First-principles data

Task: estimate the MACE-MPA-0 (machine-learned potential) result for B5AlN6 in R3.
Answer: formation energy -1.09 eV per atom

Task: estimate the GGA-PBEsol result for Cd3PSb in Pmm2.
Answer: formation energy 0.07 eV per atom

Q: What does DFT-LDA give for Mg2PBr in R3m?
A: The formation energy is -0.85 eV per atom.

Task: estimate the MACE-MPA-0 (machine-learned potential) result for Au3Br2I in I4/mmm (remark: doubtful: it relaxed to a cell whose proportions differ from the given one's by over 8%).
Answer: formation energy 0.05 eV per atom

Q: What does PBE+D3(BJ) give for Mo3VS5Se3 in P3m1?
A: The formation energy is -0.89 eV per atom.

Task: estimate the MACE-MPA-0 (machine-learned potential) result for a sheet of TaTeSe.
Answer: formation energy -0.59 eV per atom

Q: What does DFT-LDA give for SnTiNb2S8 in P3m1 (remark: doubtful: it includes the strain energy of another functional's geometry)?
A: The formation energy is -1.16 eV per atom.

Q: What does GGA-PBE give for Na2NCl in P-6m2?
A: The formation energy is -0.84 eV per atom.

Q: What does GGA-PBEsol give for TiSi3O8 in C2/m (remark: doubtful: it includes the strain energy of another functional's geometry)?
A: The formation energy is -2.76 eV per atom.

Task: estimate the GGA-PBE result for GeSi7C8 in R3m (remark: doubtful: it includes the strain energy of another functional's geometry).
Answer: formation energy -0.18 eV per atom

Task: estimate the MACE-MPA-0 (machine-learned potential) result for LiAgGa2 in P2/m.
Answer: formation energy -0.19 eV per atom

In experiments on NbN (hexagonal), the formation enthalpy is -56.8 kcal/mol.
Task: estimate the GGA-PBEsol result for WC-type niobium mononitride in P-6m2 (remark: doubtful: it includes the strain energy of another functional's geometry).
Answer: formation energy -1.36 eV per atom

Task: estimate the GGA-PBE result for Sn4SiGe3 in P3m1.
Answer: formation energy 0.06 eV per atom

Q: What does PBE+U give for Mn2SeO5 in C2/m?
A: The formation energy is -1.64 eV per atom.

Q: What does SevenNet-0 (machine-learned potential) give for MgCd2ZnO4 in Pm?
A: The formation energy is -1.53 eV per atom.

Q: What does SevenNet-0 (machine-learned potential) give for Hg5Se2Te3 in Cm?
A: The formation energy is -0.19 eV per atom.

Task: estimate the PBE+rVV10L result for Ag4PdNiSn2 in Pm (remark: doubtful: it includes the strain energy of another functional's geometry).
Answer: formation energy -0.08 eV per atom

Q: What does PBE+D3(BJ) give for MoWS3Se in P3m1?
A: The formation energy is -0.90 eV per atom.

When SiO2 (alpha quartz, P3121) is measured, the formation enthalpy is -910.94 kJ/mol, or -3.1471 eV/atom.
Task: estimate the r²SCAN result for SiO2 in P6222 (remark: doubtful: it includes the strain energy of another functional's geometry).
Answer: formation energy -3.04 eV per atom

Q: What does GGA-PBE give for Zr6AlSiC4 in P-6m2?
A: The formation energy is -0.84 eV per atom.

Q: What does GGA-PBE give for LaAl2BO6 in R32?
A: The formation energy is -2.58 eV per atom.

Task: estimate the SCAN result for K2Be2AsSb in P-6m2.
Answer: formation energy -0.38 eV per atom

Q: What does SCAN give for ZrWTe8 in P422 (remark: doubtful: it includes the strain energy of another functional's geometry)?
A: The formation energy is -0.28 eV per atom.

Q: What does GGA-PBEsol give for Na2LiNbO4 in P-6m2 (remark: doubtful: it includes the strain energy of another functional's geometry)?
A: The formation energy is -1.85 eV per atom.

Q: What does DFT-LDA give for CaPbHf2O6 in Amm2 (remark: doubtful: it includes the strain energy of another functional's geometry)?
A: The formation energy is -3.45 eV per atom.

Task: estimate the GGA-PBE result for CoAg3Cu2Sn6 in P-3m1.
Answer: formation energy 0.08 eV per atom

Experiment gives Si3N4 (P63/m) a formation enthalpy of -828 kJ/mol (powder, 298.15 K, fluorine combustion calorimetry).
Q: What does GGA-PBE give for β-trisilicon tetranitride (remark: doubtful)?
A: The formation energy is -1.01 eV per atom.

Q: What does GGA-PBEsol give for GaAlNAs in Pmc21?
A: The formation energy is -0.50 eV per atom.

Task: estimate the DFT-LDA result for GaAlBN3 in P63mc (remark: doubtful: it includes the strain energy of another functional's geometry).
Answer: formation energy -0.24 eV per atom

Task: estimate the DFT-LDA result for Sn2Ge5Pb in P3m1.
Answer: formation energy 0.11 eV per atom

Q: What does GGA-PBEsol give for zinc-blende SiGe in F-43m?
A: The formation energy is 0.02 eV per atom.

Task: estimate the r²SCAN result for CsPbSnCl5 in Fmmm (remark: doubtful: it includes the strain energy of another functional's geometry).
Answer: formation energy -1.54 eV per atom